Compound  Space group  Case  Functional  Remark  Mean atomic volume [Å^3/atom]  lab value
Rb$_2$TaNbS$_6$  Imm2  -  DFT-PBEsol  doubtful: the cells may differ in a second way, such as a distortion that only some of them made, so their differences needn't come from the stated change  26.0  -
RhMo$_{2}$Ta$_{3}$  P4/mmm  -  DFT-PBEsol  -  16.1  -
BiTeO  I4/mmm  -  r2SCAN+D4  -  23.5  -
TiV$_{3}$C$_{4}$  Cmmm  -  vdW-DF3-opt1  -  9.1  -
TiTaCr4  F-43m  -  HSE03+SOC  -  13.2  -
AlScYN$_{3}$  P3m1  uniaxial strain ε = -0.8% along [1$\bar{1}$00]  N12  -  11.0  -
B$_{2}$PAs  I$\bar{4}$2d  -  DFT-PBEsol  -  12.5  -
PbCuRh$_{2}$  Fm$\bar{3}$m  -  LDA+SOC  -  14.7  -
Ba2SrSc  Pmmm  -  DFT-PBEsol  -  43.4  -
SnCdNa$_{2}$Se$_{4}$  I$\bar{4}$  -  DFT-PBEsol  -  30.0  -
PNO  Cc  -  PET-OMAD-S (machine-learned potential)  -  12.8  -
Mo$_{2}$VTiO$_{6}$  R3  (0001) in-plane biaxial strain of +2.4%  r2SCAN+D3(BJ)-ATM  doubtful: the cells may be in different spin or electronic states, so their differences needn't come from the stated change  10.7  -
Ge$_{4}$SnSe$_{3}$Te$_{2}$  R3m  -  PET-OMAD-S (machine-learned potential)  -  24.4  -
AgPtMo$_{6}$  Pm$\bar{3}$  -  DFT-PBEsol  -  15.3  -
CaMg5Bi4  P-3m1  -  DFT-PBEsol  -  28.5  -
SbInO$_{3}$  Pnma  -  DFT-PBEsol  -  13.3  -
PtRh$_{2}$Ru  I$\bar{4}$m2  -  SevenNet-l3i5 (machine-learned potential)  -  14.6  -
WZrHf$_{2}$N$_{4}$  Pmm2  -  r2SCAN+SOC  -  11.2  -
strontium aluminum tantalate  P4/mmm  -  HISS  -  11.9  -
WV$_{2}$  C2/m  -  MACE-MPA-0 (machine-learned potential)  -  14.6  -
CdSr$_{2}$Br$_{6}$  P$\bar{3}$1m  pressurized to 1.5 GPa  HSE06+D3  -  32.4  -
Lu3AgGa2  P4/mmm  -  r2SCAN+D3(BJ)  -  20.9  -
Al$_{2}$In$_{3}$N$_{4}$Sb  R3m  -  PET-MAD-S 1.6 (machine-learned potential)  -  16.5  -
silver arsenate  P$\bar{4}$3n  -  DFT-PBEsol  -  14.1  volume 14.31 Å³/atom (diffraction)